{"compound": "Cs2KMnF6", "space_group": "I4/mmm", "method": "r2SCAN+rVV10", "heat of formation [eV atom⁻¹]": -3.09}
{"compound": "BaS3", "space_group": "P-421m", "method": "DFT-HSE06", "theoretical band gap [eV]": 2.47, "observed": "BaS3 (P-421m): band gap 2.51 eV (nanostructure, diffuse reflectance)"}
{"compound": "LaRh3B2", "space_group": "P6/mmm", "system": "compare: mixture", "method": "DFT-PBEsol", "band gap calculated with the PBEsol functional [eV]": 0.00, "observed": "band gap 0 eV (a metal, no gap)"}
{"compound": "ordered Mg0.5Zn0.5PtO3", "space_group": "R3", "method": "DFT-r2SCAN", "mean atomic volume [Å³ per atom]": 10.8}
{"compound": "LuHSe", "space_group": "P-6m2", "method": "DFT-r2SCAN", "heat of formation [eV atom⁻¹]": -1.55}
{"compound": "SrTiO3", "space_group": "R-3c", "method": "DFT-HSE06", "theoretical Eg^dir [eV]": 3.40, "mass density [g/cm^3]": 5.16, "energy relative to the most stable decomposition products [meV per atom]": -35, "observed": "SrTiO3 (Pm-3m): smallest direct gap 3.85 eV (spectroscopic ellipsometry at room temperature); SrTiO3 (isometric, Pm-3m): density 5.13 g/cm³ (single crystal)"}
{"compound": "VOICl6", "space_group": "P-1", "method": "DFT-HSE06", "theoretical band gap [eV]": 2.53}
{"compound": "ScGaO3", "space_group": "R3c", "method": "DFT-PBE", "net magnetic moment μ [μB/atom]": 0.00}
{"compound": "V5Be2B4", "space_group": "Immm", "system": "no spin", "method": "DFT-r2SCAN", "mean atomic volume [Å³ per atom]": 9.3}
{"compound": "NaLi2AuO2", "space_group": "Pnnm", "method": "r2SCANh", "theoretical Eg^dir [eV]": 3.67, "mass density [g/cm^3]": 6.06, "energy relative to the most stable decomposition products [meV per atom]": 19}
{"compound": "USeS", "space_group": "Pnma", "method": "the Hubbard-I limit (on PBEsol, with multiplets scaled as the lanthanides' are)", "f-ion valence in the Hubbard-I approximation": 4, "valence-band-to-f charge-transfer energy in the Hubbard-I approximation [eV]": 0.8}
{"compound": "lithium magnesium phosphate", "space_group": "Pnma", "method": "r2SCAN0", "heat of formation [eV atom⁻¹]": -2.83}